[PBE] (110)-oriented B20 NiSi surface [P213], 9.6 Å thick: surface formation energy = 0.98 J/m^2
[PBE] (110)-oriented Ru2HfSc surface [P4/mmm], 4.6 Å thick: avg. NN distance rNN = 2.642 Å, slab thickness between the outermost nuclei = 2.295 Å, shortest interatomic distance = 2.621 Å
[PBE] (10-10)-oriented PtCrTe4 surface [P-3m1], 13.7 Å thick: magnetic moment = 0.44 μ_B/atom
[PET-OMat-S+D3(BJ) (machine-learned potential)] MoSSe [Pm], Sb substituting for Se (site 2 of 4), 1 in 8: ΔE_sub = 1.48 eV
[LDA] Ga6In2P6SbAs [P1] (remark: doubtful: it includes the strain energy of another functional's geometry): excess enthalpy over a mechanical mixture of P1 InGa3P3As and P1 InGa3P3Sb = 2.343 meV/atom
[PBE] KSn3P3 [Pnma]: ΔHf = -0.21 eV/atom
[r2SCAN] (010)-oriented PtIrSi2 surface [P21/m], 7.2 Å thick: near-Fermi-level density of states (DOS, window half-width ≈ 0.2 eV) = 0.401 states/eV per atom
[RPBE] CuCa2O2Br2 [I4/mmm] (remark: doubtful: it includes the strain energy of another functional's geometry): ΔHf = -1.75 eV/atom
[vdW-DF-C09] HfSTe [P3m1], nanosheet, 1 ML: vacuum work function = 4.79 eV
[PBEsol] HgZnHf2O6 [R3]: calculated E_gap = 1.65 eV
[PBE] (001)-oriented Cr2TiSi6 surface [C222], 12.7 Å thick (remark: doubtful): surface formation energy = 1.92 J/m^2
[PET-MAD-S 1.6 (machine-learned potential)] (010)-oriented TiZrHfN3 surface [Imm2], 4.4 Å thick: surface formation energy = 1.50 J/m^2
[HSE06] ordered Sn0.5Ge0.5Se2, nanosheet: ionisation energy = 6.34 eV
[PBE] HfTiSi2 [Pmc21], (010) surface, 15.4 Å film: avg. NN distance rNN = 2.527 Å, slab thickness between the outermost nuclei = 14.49 Å, shortest interatomic distance = 2.393 Å
[PBE] (11-20)-oriented CuCo surface [P-6m2], 6.2 Å thick: surface formation energy = 1.92 J/m^2
[r2SCAN] orthorhombic RuSrO3 (remark: doubtful: differences from other cells or methods may come from unequal k-meshes, smearings or other settings): largest atomic spin magnetic moment = 1.145 μ_B; vs observed: ordered moment = 1.4 μB (for Ru, neutron powder diffraction)
[r2SCAN+D4] Al4N3P [P-43m], neutral Ar_i, 64-atom supercell, referenced to the pure elements (remark: doubtful: the cells may differ in a second way, such as a distortion that only some of them made, so their differences needn't come from the stated change): ΔEf = 0.10 eV
[PBEsol+D3] (010)-oriented orthorhombic InLiSe2 surface, 8.6 Å thick: ionisation energy = 6.11 eV
[LDA] (010)-oriented SnIn4 surface [C2/m], 7.1 Å thick: vacuum work function = 4.23 eV
[r2SCAN+rVV10] ordered W0.25Mo0.75Se2 [Pmm2], neutral Mo_Se (site 4 of 4), supercell of 24 atoms: net magnetic moment of the simulation cell (spin only) = 2.001 μ_B, largest atomic spin magnetic moment = 1.976 μ_B
[PET-OMat-S (machine-learned potential)] Ti3Se4 [P63/m], P_Se (4-fold site), 1 out of 16: ΔE_sub = 0.93 eV
[MACE-MPA-0 (machine-learned potential)] Ni2CoSi3Ge3 [Imm2]: V/N = 14.5 A^3/atom
[PET-OMat-S (machine-learned potential)] (11-20)-oriented GaInS3 surface [R3c], 9.5 Å thick: surface formation energy = 0.23 J/m^2
[PBEsol] γ-TiCu [P4/nmm], (101) surface, 16.6 Å film: near-Fermi-level density of states (DOS, window half-width ≈ 0.2 eV) = 0.817 states/eV per atom